Calculated properties

According to LDA, Sc3GaN [Pm-3m] has a V/N of 15.9 Å³ per atom.
According to r²SCAN, CdHgZn2S4 [Cm] (uniaxial [010] strain of +0.75%) has a V/N of 22.5 Å³ per atom.
According to PBEsol, Ag2MnPbSe4 [I-42m] (remark: doubtful: it relaxed to a cell whose proportions differ from the given one's by over 8%) has a V/N of 26.3 Å³ per atom.
According to r2SCAN+SOC, V4GaSiC2 [P-6m2] has a V/N of 11.5 Å³ per atom.
According to PBEsol, HfWGe2Si2 [P4mm] has a V/N of 15.3 Å³ per atom.
According to PBEsol+D3(BJ), RbCs2OCl [P4/mbm] has a V/N of 31.5 Å³ per atom.
At the r²SCAN level, CaSn2Se3 [P-3m1] shows a V/N of 27.4 Å³ per atom.
At the HISS level, MoO3 [Cc] shows a V/N of 13.8 Å³ per atom. Experiment gives MoO3 (Pnma) a volume of 12.68 Å³/atom (293 K, diffraction).
According to rVV10, MgSbO2F [P21/m] has a V/N of 13.9 Å³ per atom.
According to PBEsol, HfIn6 [Fm-3m] has a V/N of 24.5 Å³ per atom.
According to HSE06, Ca3Nb2O8 [C2/m] has a V/N of 14.7 Å³ per atom.
At the PET-OMAD-S (machine-learned potential) level, Ba2ZnCd3Al2Si2 [C2] shows a V/N of 23.0 Å³ per atom.
According to r2SCAN+D3(BJ)-ATM, Cd4Hg2STe5 [P3m1] has a V/N of 33.2 Å³ per atom.
According to PBEsol, MgZn2O3 [I4/mmm] (pressure: 1.5 GPa) has a V/N of 9.6 Å³ per atom.
According to revTPSS, Mg2STe [R3m] has a V/N of 28.0 Å³ per atom.
According to PET-MAD-S 1.6 (machine-learned potential), CdIn2Se2Te2 [C2] has a V/N of 32.8 Å³ per atom.